DFT results

CoPt2NiGe4 (Pm) by SevenNet-l3i5 (machine-learned potential) -> GH 34.87 GPa, Hill Young's modulus EH 96.84 GPa, Hill-averaged Poisson ratio 0.389, polycrystalline P-wave velocity 4.171 km s⁻¹, S-wave velocity of the polycrystalline material 1.781 km s⁻¹, θD from elastic constants 242.6 K
LaIr3 (R-3m), (0001)-plane biaxial strain: -1.6% by GGA-PBEsol -> strain along the (0001) plane normal 1.198 %
SrCaTi2O6 (I-42m), -0.5% axial strain in the [110] direction by r²SCAN -> a 5.431 Å, cell length c 7.851 Å, density 4.581 g/cm^3, mean nearest-neighbour (NN) spacing 2.060 Å, shortest Ca–neighbor distance in the first coordination shell 2.451 Å, maximum first-shell bond length around calcium 2.716 Å
MgInAlO4 (R3m), +1% axial strain in the [1-100] direction by MACE-MPA-0 (machine-learned potential) -> cell volume per atom 11.6 Å³/atom
Hf2Nb2CrN5 (R3m), -1.5% biaxial strain in the (0001) plane by GGA-PBEsol (remark: doubtful) -> spin polarization near the Fermi level -8.61 %
SiGeO4 (P63mc) by r²SCAN (remark: doubtful: it includes the strain energy of another functional's geometry) -> formation energy -2.33 eV/atom
1T-platinum ditelluride by r²SCAN+D3(BJ) -> wavenumber of the lowest-lying optical phonon at the Brillouin zone centre (negative if imaginary) 105.9 cm⁻¹
CdZnSSe (Pmm2), at 0.5 GPa by HSE06@PBE -> calculated VBM–CBM gap 1.96 eV [experiment: Cd0.5Zn0.5S0.5Se0.5 (wurtzite, P63mc): band gap 2.45 eV (film, 300 K, optical transmission)]